Computed values

[LDA] rhombohedral KNaLiSb (R3m, #160) (remark: doubtful: the gap is so narrow that the bands may be inverted): hole mass (harmonic mean over directions) = 0.494 m_e
[PET-OMat-S (machine-learned potential)] orthorhombic TaCu (Pnma, #62) (remark: without LO-TO splitting): highest zone-center phonon = 218 cm⁻¹
[PBEsol] trigonal LaAlGe₂ (P3̄m1, #164): lattice constant a = 4.293 Å, lattice constant c = 11.23 Å, density = 5.766 g/cm³, mean distance to the nearest neighbour = 2.689 Å
[rVV10] rhombohedral Sn₂Cd₃SeTe₄ (R3̄m, #166) (remark: without LO-TO splitting): highest zone-center phonon = 132 cm⁻¹
[r2SCAN] Sn2CGe (P-4m2) (remark: without LO-TO splitting): highest zone-center phonon = 506 cm⁻¹
[optB88-vdW] hexagonal TaPtGa (P6₃/mmc, #194): density of states within about 0.2 eV of the Fermi level = 0.666 states/eV per atom
[r2SCAN+D4] chalcopyrite silver indium selenide (I4̄2d, #122), -1.5% uniaxial strain along [110]: volume = 27.6 Å³ per atom; vs experimental value: unstrained AgInSe2 (I-42d): volume = 27.27 Å³/atom (diffraction)
[PBEsol] orthorhombic TiW₃B₄ (Pmm2, #25): bulk modulus = 327 GPa
[HSE06] Ru2Si (Fm-3m), at 8 GPa: volume = 13.9 Å³ per atom
[HSE06] tetragonal CaLaZn (I4mm, #107): volume = 31.6 Å³ per atom
[LDA (VWN)] tetragonal CsAgPo (P4/nmm, #129), +3% biaxial strain in the (001) plane: calculated smallest direct gap = 0.291 eV
[r2SCAN] tetragonal CaMgAu₂Si (I4̄m2, #119): formation energy = -0.56 eV per atom
[r2SCAN] monoclinic ordered Cd₀.₇₅Hg₀.₂₅S₀.₂₅Se₀.₅Te₀.₂₅ (Cm, #8): mean distance from Cd to its 4 nearest neighbours = 2.675 Å, mean distance from Hg to its 4 nearest neighbours = 2.697 Å
[BLYP] orthorhombic ordered Ti₀.₂₅Hf₀.₂₅Zr₀.₅ (Cmmm, #65): calculated band gap = 0.00 eV
[HSE06] trigonal InGa₄AlP₆ (P3m1, #156): volume = 21.3 Å³ per atom
[r2SCAN] B3 aluminum antimonide, -0.75% biaxial strain in the (110) plane: static dielectric constant = 11.4; vs experimental value: unstrained AlSb (zincblende, F-43m): static permittivity = 11
[MACE-MPA-0+D3(BJ) (machine-learned potential)] Ag4Sn2Se3STe2 (P1) (remark: without LO-TO splitting): highest zone-center phonon = 313 cm⁻¹
[PET-MAD-S 1.6 (machine-learned potential)] cubic NaKTe (F4̄3m, #216): lowest optical phonon at the zone centre (negative if imaginary) = 107.6 cm⁻¹
[PET-MAD-S 1.6 (machine-learned potential)] orthorhombic Pb₃Ge₅ (Pmm2, #25): formation energy = 0.18 eV per atom
[LDA] trigonal W₃SSe₅ (P3m1, #156): formation energy = -0.41 eV per atom
[PBEsol] Sc2ZrTiCu8 (I4/mmm), on the lattice of Sc2ZrTiAg8: density of states within about 0.4 eV of the Fermi level = 0.534 states/eV per atom, spin polarisation near the Fermi level = 9.68 %, largest spin moment on one atom = 0.541 μB
[WC] tetragonal CuHg₂BS₄ (I4̄, #82), +0.75% uniaxial strain along [100] (remark: doubtful: the gap is so narrow that the bands may be crossed or inverted): calculated band gap = 0.10 eV
[PBEsol] monoclinic ordered SnS₀.₅Se₀.₅Te (C2, #5) (remark: doubtful): static dielectric constant = 44.4
[LDA] AlPO4 (I-4): volume = 15.1 Å³ per atom; vs experimental value: AlPO4 (P3121): volume = 12.89 Å³/atom (diffraction)